DFT results

Formula & Symmetry & System & Method & Remark & Result & experiment \\
\hline
SiO$_{2}$ (silica) & Cc & - & r2SCAN+D3(BJ) & - & calculated E$_{gap}$ 6.2 eV & SiO2 (phase not stated): band gap = 9.0 eV (indirect) \\
VMnZn6 & P4/mmm & -0.8% biaxial strain in the (001) plane & DFT-LDA & - & volume per atom 12 Å^3/atom & - \\
Hf$_{2}$Pt$_{2}$Se$_{3}$S$_{5}$ & - & 2D slab & AM05 & - & ionisation energy 5.6 eV & - \\
Ti2CS2 & I4/mmm & at 8 GPa & DFT-LDA & doubtful & DOS within ~0.2 eV of E$_{F}$ 0.299 states/eV per atom & - \\
Pt$_{2}$Ni$_{2}$GeSi & Cm & - & DFT (PBEsol) & - & heat of formation -0.5 eV/atom & - \\
RuSi2 & Fm-3m & - & DFT (PBE) & - & volume per atom 15 Å^3/atom & - \\
tetragonal lanthanum oxyfluoride & P4/nmm & - & LAK & - & calculated E$_{gap}$ 4.7 eV & - \\
Ba$_{2}$ZrTiO$_{6}$ & P4/mmm & -1% strain applied along the [001] axis & DFT (PBEsol) & - & ΔE vs. the undeformed cell 1.295 meV per atom; uniaxial stress (tension positive) -2.955 GPa & - \\
Ba$_{4}$HgCdSn$_{2}$ & R$\bar{3}$m & - & DFT-LDA & - & volume per atom 34 Å^3/atom & - \\
wurtzite zinc telluride & P6$_{3}$mc & under biaxial strain of +3% in the (0001) plane & r2SCAN meta-GGA & - & ΔE vs. the undeformed cell 16.12 meV per atom; mean in-plane normal stress in the tension-positive convention 2.910 GPa & - \\
SnSi$_{2}$CGe$_{2}$ & I$\bar{4}$m2 & under biaxial strain of +1.6% in the (001) plane & DFT (PBEsol) & - & calculated E$_{gap}$ 0.0 eV & - \\
Mg$_{3}$SSe$_{2}$ & Imm2 & - & DFT (PBEsol) & doubtful: it includes the strain energy of another functional's geometry & heat of formation -1.3 eV/atom & - \\
half-Heusler yttrium platinum antimonide & - & - & GW (G0W0 from LDA) & - & calculated minimum vertical band gap 0.698 eV & band gap = 0.16 eV (high-temperature resistivity) \\
chalcopyrite copper gallium diselenide & - & under biaxial strain of +1.5% in the (001) plane & DFT-LDA & - & a-axis length 5.607 Å; cell parameter along the c axis 10.79 Å; mass density 5.702 g/cm³; average distance from each atom to its closest neighbor 2.383 Å; minimum first-shell coordination distance d$_{min}$ of Se 2.368 Å; longest Se–neighbour distance in the first coordination sphere 2.428 Å & unstrained CuGaSe2 (chalcopyrite, I-42d): a = 5.61 Å (300 K), density = 5.57 g/cm³ (298 K) \\
CoNiSi$_{4}$ & R$\bar{3}$m & under biaxial strain of +2% in the (10$\bar{1}$0) plane & GFN1-xTB (tight binding) & - & ΔE vs. the undeformed cell 4.825 meV per atom; mean in-plane normal stress in the tension-positive convention 2.603 GPa & - \\
SnO$_{2}$ (tin dioxide) & Pbcn & at the lattice parameters of TiO$_{2}$ & DFT (PBE) & without LO-TO splitting & top zone-centre optical mode 852 cm⁻¹ & unstrained SnO2 (rutile, P42/mnm): highest zone-centre phonon = 776 cm⁻¹ (single crystal, B2g, Raman) \\
MgSn$_{2}$O$_{5}$ & Cmcm & - & r2SCAN meta-GGA & - & volume per atom 13 Å^3/atom & - \\
hcp niobium & - & - & r2SCAN meta-GGA & - & DOS within ~0.2 eV of E$_{F}$ 1.318 states/eV per atom; average electron speed at the Fermi level 5.128 10⁵ m/s & - \\
Ti$_{3}$Mo$_{3}$Al$_{2}$C$_{4}$ & P$\bar{3}$m1 & - & SevenNet-l3i5 (machine-learned potential) & - & single-crystal elastic constant C44 78.40 GPa & - \\
Hf$_{3}$Zr$_{2}$N$_{5}$ & Immm & under biaxial strain of +1% in the (100) plane & r2SCAN meta-GGA & - & a-axis length 3.188 Å; lattice constant b 4.588 Å; cell parameter along the c axis 16.23 Å; mass density 11.02 g/cm³; average distance from each atom to its closest neighbor 2.259 Å; minimum first-shell coordination distance d$_{min}$ of N 2.238 Å & - \\
LiAsO$_{2}$ (lithium metaarsenite) & R$\bar{3}$m & - & DFT (PBE) & - & heat of formation -1.2 eV/atom & - \\
TiPtTe$_{4}$ & P2/m & at a pressure of 6 GPa & PBE+D3(BJ) & - & volume per atom 23 Å^3/atom & - \\
MgCd$_{3}$Zn$_{4}$O$_{8}$ & P3m1 & under biaxial strain of +2% in the (0001) plane, other dimensions fixed & MACE-MPA-0 (machine-learned potential) & - & ΔE vs. the undeformed cell 7.774 meV per atom; mean in-plane normal stress in the tension-positive convention 4.278 GPa & - \\
CuPt-ordered In$_{2}$PAs & R3m & - & PET-OMat-S+D3(BJ) (machine-learned potential) & without LO-TO splitting & top zone-centre optical mode 301 cm⁻¹ & - \\
AgPO$_{3}$ (silver metaphosphate) & Fd$\bar{3}$m & - & DFT (PBEsol) & - & modulus of rigidity (Hill average) 89.76 GPa; VRH Young's modulus 237.6 GPa; single-crystal elastic constant C11 318.9 GPa; single-crystal elastic constant C12 177.0 GPa; single-crystal elastic constant C44 105.1 GPa & - \\
Ba$_{2}$ScBiO$_{6}$ & P4/mmm & - & MACE-MPA-0 (machine-learned potential) & without LO-TO splitting & top zone-centre optical mode 567 cm⁻¹ & - \\
alpha-yttrium & - & -1.5% strain applied along the [11$\bar{2}$0] axis & MEAM (force field) & - & lowest zone-centre optic mode frequency (negative when imaginary) 96.38 cm⁻¹ & - \\
zinc-blende AlAs & F-43m & -1% biaxial strain in the (001) plane & GLLB-SC & - & calculated minimum vertical band gap 3.129 eV & unstrained AlAs (zincblende, F-43m): smallest direct gap = 3.03 eV (300 K, excitonic gap, photoluminescence) \\
NbMo2ReS8 & P-6m2, #187 & -1.5% biaxial strain parallel to (0001) & PBE+D3(BJ) & - & DOS within ~0.4 eV of E$_{F}$ 0.401 states/eV per atom; electron spin polarization in an energy window around E$_{F}$ 9.72 %; largest single-site spin moment (m$_{max}$) 0.348 μB; ΔE vs. the undeformed cell 6.103 meV per atom; mean in-plane normal stress in the tension-positive convention -3.301 GPa & - \\
FeNiB$_{2}$ & P2$_{1}$/c & - & DFT (PBE) & doubtful: it includes the strain energy of another functional's geometry & heat of formation -0.3 eV/atom & - \\
HfMoS$_{4}$ & P$\bar{6}$m2 & - & rev-vdW-DF2 & - & modulus of rigidity (Hill average) 26.81 GPa; VRH Young's modulus 69.37 GPa; single-crystal elastic constant C11 180.0 GPa; single-crystal elastic constant C12 70.83 GPa; single-crystal elastic constant C13 12.08 GPa; single-crystal elastic constant C33 57.76 GPa & - \\
KF & Fm-3m & - & SevenNet-0 (machine-learned potential) & - & volume per atom 20 Å^3/atom & volume = 19.11 Å³/atom (diffraction) \\